First-principles data

When PdAuGaSb (P3m1) is calculated with PET-OMAD-S (machine-learned potential), the volume is 19.5 Å³/atom.
Measurements on unstrained BaHgO2 (R-3m) find a = 4.099, c = 19.355 Å (powder, diffraction). We ran r²SCAN on BaHgO₂ (R3̄m, no. 166) (-1.5% biaxial strain parallel to (0001)) and found that its lattice constant a is 4.061 Å, its lattice constant c is 19.69 Å, its density is 6.553 g/cm³, its mean distance to the nearest neighbour is 2.157 Å, its shortest distance from O to its first shell of neighbours is 1.982 Å and its longest distance from O to its first shell of neighbours is 1.982 Å.